Au5BiS4 (space group P-1); r2SCAN; calculated band gap: 0.00 eV
WSnS2Se2 (space group P-6m2); PBE0 (remark: doubtful: the step to a band edge, which was taken from another method's bands, may not hold here); calculated band gap: 1.04 eV
tetragonal PtAg3 (space group I4/mmm); SOGGA; calculated band gap: 0.00 eV
pyrite-type platinic oxide, -1.2% biaxial strain in the (111) plane; AM05; calculated band gap: 0.00 eV [measured: PtO2 (P-3m1): band gap = 1.3 eV (film, optical)]